| Compound | Symmetry | System | Theory | Remark | Result | experiment |
|---|---|---|---|---|---|---|
| PbO | Pnma | - | DFT-HSE06 | - | calculated smallest direct gap 2.729 eV | PbO (P4/nmm): smallest direct gap 2.84 eV (300 K, optical absorption) |
| Ti2NbMn3 | P4/mmm | neutral Mn vacancy (next to 4 Nb and 4 Ti), 24-atom cell, from the pure elements | DFT-r2SCAN | doubtful | formation energy 1.69 eV | - |
| Y2IrSi (010) | #38 | 8.3-Å-thick slab | DFT-r2SCAN | - | mean distance to the nearest neighbour 2.635 Å; distance between the film's outermost nuclei 6.202 Å; shortest distance between two atoms 2.305 Å | - |
| NaLiB12C2 | #6 | - | PET-MAD-S 1.6 (machine-learned potential) | - | transverse speed of sound in a polycrystal 8.268 km/s; elastic Debye temperature 1367 K | - |